DFT results

| compound | symmetry | case | functional | remark | result | experimental value |
|---|---|---|---|---|---|---|
| intermetallic Ni₂AuZn | Pmmn | (100) surface plane, 4.2 Å film | GGA-PBEsol | - | vacuum work function 5.05 eV | - |
| ordered Ge₀.₆₈₇₅Si₀.₃₁₂₅ | P1 | - | r²SCAN | - | unit cell dimension a 3.955 Å; lattice constant b 6.851 Å; lattice parameter c 13.12 Å | - |
| intermetallic Ti₅CrRh₄ | P4/mmm | - | GGA-PBEsol | - | unit cell dimension a 2.982 Å; lattice parameter c 15.97 Å; mass per unit volume 8.220 g cm⁻³; average nearest-neighbor distance 2.618 Å; separation of the closest pair of atoms 2.553 Å | - |
| magnesium manganese fluoride (MgMn₂F₆) | R-3 | (0001) surface plane, 20.3 Å film | HSE12 | doubtful: the cell's symmetry or starting geometry may have kept it from a lower structure | valence band maximum below the vacuum level 8.89 eV | - |
| nickel(II) stannate | R-3 | - | SOGGA | - | net magnetization 0.40 Bohr magnetons per atom | - |
| Hf₂SnS₅Se | Cm | isolated sheet, 2 layers | HISS | - | calculated band gap 1.84 eV | - |
| intermetallic Pt₂Au | P-3m1 | (0001) surface plane, 20.9 Å film | WC | doubtful: it includes the strain energy of another functional's geometry | surface formation energy 1.64 J m-2 | - |
| intermetallic Mg₂IrZn₂ | C2/c | - | GGA-PBEsol | without LO-TO splitting | maximum zone-center phonon frequency (no LO-TO splitting) 344 cm⁻¹ | - |
| PtCu6Zn | P4/mmm | - | GGA-PBEsol | - | density of electronic states g(E) within roughly 0.4 eV on either side of the Fermi level 0.294 states/eV per atom | - |
| bismuth orthoniobate | P-1 | Hf_Nb center (site 2 of 2), 1 in 4 | optPBE-vdW | doubtful: the moment doesn't fit the electron count, so bands are partly filled on this k-mesh | calculated largest energy gap near the Fermi level 2.240 eV; calculated E_LUMO − E_HOMO 0.000 eV | undoped BiNbO4 (P-1): band gap = 3.36 eV (powder, diffuse reflectance) |
| barium gold zinc phosphide (Ba₃Au₂Zn₂P₄) | P-3m1 | Ag_Zn center, 1 in 8 | DFT-LDA | - | density of electronic states g(E) within roughly 0.4 eV on either side of the Fermi level 0.127 states/eV per atom | - |
| titanium manganese selenide (Ti₄MnSe₈) | F-43m | - | HSE | - | net magnetization 0.54 Bohr magnetons per atom | - |
| ordered CdS₀.₄Se₀.₄Te₀.₂ | Cm | I_Te center, 1 in 4 | GGA-PBEsol | doubtful: it relaxed to a cell whose proportions differ from the given one's by over 8% | substitution energy E_sub 0.27 eV | - |
| Hf2TiCrN4 | I-4m2 | neutral Cr-on-Ti antisite, 32-atom cell | r²SCAN | doubtful | mean outward displacement of first-shell atoms from the defect site -0.035 Å; greatest distance moved by any host atom 0.043 Å | - |
| platinum | - | - | r2SCAN+SOC | - | density of electronic states g(E) within roughly 0.4 eV on either side of the Fermi level 1.405 states/eV per atom | - |
| KNaSmTaO5 | P4/nmm | Cd substituting for Na, 1 in 4 | GGA-PBEsol | - | net spin magnetization integrated over the cell 21 μ_B; largest atomic spin magnetic moment 5.137 μ_B | - |